HSE06 run on tetragonal ordered GaP₀.₅As₀.₂₅Sb₀.₂₅ (#115) finished: theoretical minimum direct band gap = 1.267 eV
HSE06 run on gurimite (Ba₃V₂O₈) finished: theoretical minimum direct band gap = 5.552 eV; vs expt.: band gap = 3.57 eV (powder, UV-vis diffuse reflectance)
WC run on rhombohedral ordered MgS₀.₅Se₀.₅ (#166), (0001)-plane biaxial strain: -1% finished: theoretical minimum direct band gap = 2.708 eV
mBJ run on trigonal In₂AlSb₃ (#156) finished: theoretical minimum direct band gap = 0.744 eV
HSE06 run on FrCs2I3Cl6 (C2/m) finished: theoretical minimum direct band gap = 3.369 eV
PBEsol run on tetragonal Ga₃NP₂ (#119), -2% uniaxial strain parallel to [001] finished: theoretical minimum direct band gap = 0.346 eV
rev-vdW-DF2 run on rhombohedral WS₂ finished: theoretical minimum direct band gap = 1.875 eV; vs expt.: smallest direct gap = 2.06 eV (3R, 77 K, A exciton transition energy, exciton binding not added)
DD-r2SCANH run on tetragonal LiTaN₂ (#122) finished: theoretical minimum direct band gap = 3.808 eV
HSE06 run on tetragonal In₇P₂As₂Sb₃ (#119) finished: theoretical minimum direct band gap = 0.266 eV
HSE06+D3(BJ) run on triclinic I₈BrCl₃ (#1) finished: theoretical minimum direct band gap = 2.415 eV
DD-PBE0 run on monoclinic FrAlS₂ (#15) finished: theoretical minimum direct band gap = 5.279 eV
LDA run on cubic ZrRu₂Si (#225), at 3 GPa finished: theoretical minimum direct band gap = 0.307 eV
LAK run on Sc5GaN6 (P2/m) finished: theoretical minimum direct band gap = 0.930 eV
GW (G₀W₀@r2SCAN) run on orthorhombic ordered In₀.₈Ga₀.₂P₀.₈Sb₀.₂ (#44), at 6 GPa finished: theoretical minimum direct band gap = 1.244 eV
HSE06 run on NaAlI4 (I-4), on the lattice of CuAlI4 finished: theoretical minimum direct band gap = 4.794 eV
HSE06 run on triclinic ordered Si₀.₅Ge₀.₅O₂ (#1), (100)-plane biaxial strain: +0.5% finished: theoretical minimum direct band gap = 6.440 eV